cinnabar-phase CdTe, (10-10) biaxial strain, ε = +1.5% by bond-order (force field) → average volume per atom 30.7 Å3/atom [measured: unstrained CdTe (F-43m): volume = 34.01 Å³/atom (diffraction)]
hexagonal MgSiN$_{2}$ (P-6m2) by DFT-PBEsol → average volume per atom 9.8 Å3/atom
trigonal WSiC$_{2}$ (P3m1), (10-10) biaxial strain, ε = +2.4% by PET-MAD-S 1.6 (machine-learned potential) → average volume per atom 11.8 Å3/atom
RuFe2Pt (P4/mmm) by SevenNet-l3i5 (machine-learned potential) (remark: doubtful: it relaxed to a cell whose proportions differ from the given one's by over 8%) → average volume per atom 13.5 Å3/atom
Na2Cd3Te4 (P-43m) by DFT (LDA) (remark: doubtful) → average volume per atom 31.8 Å3/atom
LaGdO3 (P3m1), -1% biaxial strain in the (0001) plane by MACE-MPA-0 (machine-learned potential) → average volume per atom 15.4 Å3/atom
monoclinic InCu$_{7}$O$_{4}$ (indium copper oxide) (P2/m) by r2SCAN+rVV10 → average volume per atom 13.9 Å3/atom
monoclinic K$_{2}$CO$_{3}$ (P2$_{1}$/c) by PET-MAD-S 1.6 (machine-learned potential) → average volume per atom 15.5 Å3/atom [measured: volume = 15.66 Å³/atom (diffraction)]
orthorhombic TlNiZrF$_{7}$ (thallium nickel zirconium fluoride) (Cmcm) by PBE+U → average volume per atom 15.1 Å3/atom
orthorhombic ordered Sn$_{0.125}$Ge$_{0.875}$ (Pmm2) by DFT-PBE → average volume per atom 25.4 Å3/atom
tetragonal Sr$_{3}$Ni$_{2}$O$_{5}$F$_{2}$ (I4/mmm) by PBE+U → average volume per atom 13.5 Å3/atom
CuPt-ordered In$_{0.5}$Ga$_{0.5}$Sb (R3m) by DFT-PBE → average volume per atom 33.3 Å3/atom
tetragonal Zr$_{4}$CAs$_{4}$ (I4/mmm), (001) biaxial strain, ε = +3% by DFT-PBEsol → average volume per atom 26.3 Å3/atom
tetragonal BiAlO$_{3}$ (bismuth aluminum oxide) (I4/mcm) by SevenNet-l3i5 (machine-learned potential) → average volume per atom 11.0 Å3/atom
rhombohedral intermetallic Pt$_{4}$Pd (R-3m), (0001) biaxial strain, ε = +0.8% by EAM (force field) → average volume per atom 15.0 Å3/atom
trigonal GaAl$_{2}$N$_{3}$ (gallium aluminum nitride) (P3m1), ordered P3m1 structure with 33% unlike-atom pairs by PET-OMat-S (machine-learned potential) → average volume per atom 11.0 Å3/atom